DFT results

* Ba3Mn4Pb2Bi2 in I4/mmm: r²SCAN ΔHf -0.48 eV atom⁻¹
* CsRbNi2F6 in Fm-3m: HSE calculated Eg^dir 6.08 eV, density ρ 5.22 g/cm³
* La2AsTe in P6_3/mmc, No. 194: r²SCAN net spin moment 0.00 μB per atom
* Ni5Fe in P6_322, No. 182: r²SCAN ΔHf -0.05 eV atom⁻¹
* GdKCs2H6 in Fm-3m, No. 225: GGA-PBE maximum on-site magnetic moment 6.76 μ_B, magnetization 0.35 T, min(E_non-FM) − EFM 0.0 meV per magnetic atom
* VS2Br2 in C2/m, No. 12: r2SCAN+rVV10 ΔHf -0.82 eV atom⁻¹
* Th3Mn2Ge2O4 in I4/mmm, No. 139: HSE bandgap calculated with the HSE06 hybrid functional 0.38 eV
* Ca2FeNbO6 in R3, element: Li: r2SCAN+U V_avg for Li intercalation 1.79 V
* Pt4KAs2 in R-3m, No. 166: r²SCAN calculated energy band gap 0.00 eV
* BaO (barium oxide) in P4/nmm, No. 129: HSE calculated energy band gap 3.29 eV; vs experiment: BaO (cubic, Fm-3m): band gap = 3.8 eV (300 K)
* Ru2V2LaGe in Cmcm, No. 63: r2SCAN+rVV10 ΔHf -0.63 eV atom⁻¹
* MoTlF6 in C2/m, No. 12: r²SCAN (remark: the magnetic order is undecided) maximum on-site magnetic moment 0.50 μ_B, magnetization 0.09 T, min(E_non-FM) − EFM 0.0 meV per magnetic atom
* Cu2PbLiF7 in Cc, No. 9: HSE maximum on-site magnetic moment 0.82 μ_B, magnetization 0.00 T, min(E_non-FM) − EFM -6 meV per magnetic atom
* CoFeMnB in F-43m, No. 216: r²SCAN net spin moment 0.00 μB per atom
* Pb2YCa2Na in P-4m2, No. 115: HSE calculated Eg^dir 0.85 eV
* orthorhombic LaTiO3 in Pnma: r²SCAN volume per atom 12.4 Å3/atom; vs experiment: volume = 12.52 Å³/atom (diffraction)
* Ti4F9 in Pm-3m, No. 221: r2SCAN+U (remark: the magnetic order is undecided) net spin moment 0.54 μB per atom
* AlYCl6 in P312, No. 149: r2SCAN+rVV10 density ρ 2.60 g/cm³, crystal binding energy relative to isolated atoms 4.24 eV atom⁻¹
* Ti2CsCl7 in P2_1/m, No. 11: r2SCAN+rVV10 ΔHf -2.12 eV atom⁻¹
* PdNi in Fd-3m, No. 227: r²SCAN density ρ 10.53 g/cm³, ΔE vs. competing phases 85 meV/atom, crystal binding energy relative to isolated atoms 4.31 eV atom⁻¹, electronic DOS g(EF) 1.26 per eV per atom
* Bi4I in C2/m, No. 12: r2SCAN+D4 density ρ 8.47 g/cm³, ΔE vs. competing phases 15 meV/atom, electronic DOS g(EF) 0.28 per eV per atom
* Tc3Ge in R-3m, No. 166: r²SCAN volume per atom 14.5 Å3/atom
* BiPd4Ac3 in P-6, No. 174: GGA-PBE net spin moment 0.00 μB per atom
* ordered GeSe0.5S0.5 in R3m, No. 160: HSE calculated energy band gap 0.71 eV; vs experiment: GeSe0.5S0.5 (alloy, Pnma): band gap = 1.28 eV (optical absorption)
* FeLiK2I6 in P2_1/c, No. 14: r2SCAN+rVV10 maximum on-site magnetic moment 3.86 μ_B, magnetization 0.00 T, min(E_non-FM) − EFM -13 meV per magnetic atom
* Cr2KF6 in Fm-3m, No. 225: r²SCAN maximum on-site magnetic moment 2.86 μ_B, magnetization 0.65 T, absolute value of the spin polarization at EF 100 %, min(E_non-FM) − EFM 13 meV per magnetic atom
* CuZnBS3 in Cc: r²SCAN density ρ 4.13 g/cm³, ΔE vs. competing phases 37 meV/atom, crystal binding energy relative to isolated atoms 3.99 eV atom⁻¹
* ordered Cs0.75K1.25O in Cm, No. 8, no spin: r²SCAN density ρ 3.47 g/cm³, crystal binding energy relative to isolated atoms 2.60 eV atom⁻¹
* Ni2PtO4 in Cmmm, transition: Néel: r2SCAN+U fit to orders, Monte Carlo T_N from exchange constants fitted to spin-configuration energies 234 K
* CdC6I2 in R-3m, No. 166: HSE calculated energy band gap 0.00 eV
* V2RhB2 in Cmmm: r²SCAN volume per atom 10.0 Å3/atom
* beta-sodium gallate: HSE ΔHf -1.94 eV atom⁻¹